{"compound": "Al5CuPt2", "space_group": "Pm, No. 6", "system": "biaxially strained by -1.5% in the (010) plane", "method": "r2SCAN meta-GGA", "unit cell dimension a [Å]": 4.424, "b-axis length [Å]": 3.109, "lattice parameter c [Å]": 8.693, "calculated density [g cm⁻³]": 8.381, "average nearest-neighbor distance [Å]": 2.534, "minimum first-shell distance around Cu [Å]": 2.558}
{"compound": "scandium niobate (ScNbO4)", "space_group": "Cmmm, No. 65", "method": "DFT (PBEsol)", "electron band mass [mₑ]": 0.82}
{"compound": "Pb4Nb4C5Ge3", "space_group": "P3m1, No. 156", "method": "rev-vdW-DF2", "N(E) within ~0.4 eV of EF [states/eV per atom]": 0.570}
{"compound": "PdCeHg", "space_group": "P-62m, No. 189", "method": "PET-OMat-S (machine-learned potential)", "V/N [A^3/atom]": 23}
{"compound": "Zr4CuLiSb6", "space_group": "I-42m, No. 121", "system": "-3% uniaxial deformation along [110], cell otherwise fixed", "method": "PET-OMat-S (machine-learned potential)", "strain energy per atom [meV per atom]": 7.155, "uniaxial stress σ (positive in tension) [GPa]": -3.425}
{"compound": "Ga3As2Sb", "space_group": "Imm2", "system": "-2% biaxial strain in the (100) plane", "method": "DFT (PBEsol)", "softest optical mode frequency at q = 0 (negative if unstable) [cm-1]": 56.75}
{"compound": "SnAuLi2", "space_group": "F-43m, No. 216", "system": "keeping the Li2AuGe lattice", "method": "DFT (PBEsol)", "C44 [GPa]": 67.15, "Poisson's ratio (Voigt–Reuss–Hill average)": 0.373}
{"compound": "tantalum pentoxide (Ta2O5)", "space_group": "I4/mmm, No. 139", "method": "MS2", "remark": "doubtful: it includes the strain energy of another functional's geometry", "heat of formation [eV/atom]": -2.6, "experiment": "Ta2O5 (β, orthorhombic): formation enthalpy = -2047.3 kJ/mol"}
{"compound": "PtNiAlAs", "space_group": "Pmn21", "method": "DFT (PBE)", "calculated bandgap [eV]": 0.0}
{"compound": "Nb2ZrPb3O9", "space_group": "Cmmm, No. 65", "method": "SevenNet-0 (machine-learned potential)", "softest optical mode frequency at q = 0 (negative if unstable) [cm-1]": -95.64}
{"compound": "Ag4BN2Cl", "space_group": "P4/mmm, No. 123", "method": "DFT (PBEsol)", "unit cell dimension a [Å]": 4.401, "lattice parameter c [Å]": 6.399, "calculated density [g cm⁻³]": 6.776, "average nearest-neighbor distance [Å]": 1.993}
{"compound": "ordered Mg0.5Zn0.5VF5", "space_group": "C2, No. 5", "method": "DFT (PBEsol)", "net spin moment [μ_B/atom]": 0.3}
{"compound": "ZrCo2Si2", "space_group": "I4/mmm, No. 139", "method": "SevenNet-l3i5 (machine-learned potential)", "heat of formation [eV/atom]": -0.8}
{"compound": "lead nickel tungstate (Pb2NiWO6)", "space_group": "Fm-3m, No. 225", "system": "ε_[001] = -1%, uniaxial", "method": "r2SCAN meta-GGA", "V/N [A^3/atom]": 13}
{"compound": "ZnMg2O3", "space_group": "P-3m1, No. 164", "system": "biaxially strained by -2.4% in the (0001) plane", "method": "DFT (PBEsol)", "remark": "without LO-TO splitting", "highest Γ-point phonon frequency [cm-1]": 642}
{"compound": "Sn2RbPCl6", "space_group": "P4/mmm, No. 123", "system": "under biaxial strain of +2.4% in the (100) plane, other dimensions fixed", "method": "SCAN", "N(E) within ~0.2 eV of EF [states/eV per atom]": 1.452}
{"compound": "NaNiO2", "space_group": "Cmcm", "system": "no spin", "method": "PBE+U", "calculated bandgap [eV]": 0.0}
{"compound": "CsCl-type RuZr", "method": "DFT (PBE)", "remark": "without LO-TO splitting", "highest Γ-point phonon frequency [cm-1]": 181}
{"compound": "rubidium chloride (RbCl)", "space_group": "Fm-3m, No. 225", "system": "keeping the KCl lattice", "method": "DFT-LDA", "reciprocal of the direction-averaged inverse hole effective mass [mₑ]": 1.109}
{"compound": "Ni4CoSi10", "space_group": "I4/m, No. 87", "method": "r2SCAN meta-GGA", "N(E) within ~0.4 eV of EF [states/eV per atom]": 0.195}
{"compound": "CoAgCu6", "space_group": "P4/mmm", "system": "-2% biaxial strain in the (001) plane", "method": "DFT (PBEsol)", "calculated bandgap [eV]": 0.0}
{"compound": "In2GaAlO6", "space_group": "R3", "system": "+2.4% biaxial strain in the (0001) plane", "method": "HSE06@PBE", "calculated bandgap [eV]": 3.2}
{"compound": "Ti2NbVO8", "space_group": "Cm", "system": "-2% biaxial strain in the (001) plane", "method": "PET-OMat-S+D3(BJ) (machine-learned potential)", "strain energy per atom [meV per atom]": 10.68, "direction-averaged in-plane stress σip (positive for tension) [GPa]": -6.756}
{"compound": "2H delafossite copper aluminum oxide", "system": "biaxially strained by -1.2% in the (0001) plane", "method": "DFT (PBE)", "calculated minimum vertical band gap [eV]": 2.511}
{"compound": "Ru2EuCGe", "space_group": "Cmcm, No. 63", "method": "PBE+U", "maximum atom-resolved spin moment [Bohr magnetons]": 6.650}
{"compound": "YNbCS", "space_group": "R3m", "system": "at 6 GPa", "method": "r2SCAN+rVV10", "N(E) within ~0.2 eV of EF [states/eV per atom]": 0.244, "⟨vF⟩ [10⁵ m/s]": 3.438}
{"compound": "KNa4LiSb2", "space_group": "R-3m", "method": "DFT (PBEsol)", "electron band mass [mₑ]": 0.08}
{"compound": "W2SeTe3", "space_group": "Imm2", "system": "Imm2 order with 36% unlike pairs", "method": "MACE-MPA-0 (machine-learned potential)", "remark": "doubtful: it includes the strain energy of another functional's geometry", "heat of formation [eV/atom]": -0.2}
{"compound": "Al3ScO6", "space_group": "R-3, No. 148", "method": "DFT (PBEsol)", "B0 [GPa]": 187}
{"compound": "Rh2LiAs", "space_group": "Fm-3m, No. 225", "method": "r2SCAN meta-GGA", "V/N [A^3/atom]": 13}
{"compound": "ordered In0.75Ga0.25S", "space_group": "I-42m, No. 121", "method": "r2SCAN meta-GGA", "calculated density [g cm⁻³]": 4.586, "average nearest-neighbor distance [Å]": 2.547, "unit cell dimension a [Å]": 7.859, "lattice parameter c [Å]": 6.359, "⟨dNN⟩ (S site, 2-fold coordination) [Å]": 2.397}
{"compound": "ordered Zr0.5Ti0.5O2", "space_group": "P2/c, No. 13", "method": "r2SCAN meta-GGA", "calculated minimum vertical band gap [eV]": 3.296, "experiment": "Zr0.5Ti0.5O2 (alloy, Pbcn): band gap = 3.65 eV (diffuse reflectance at room temperature)"}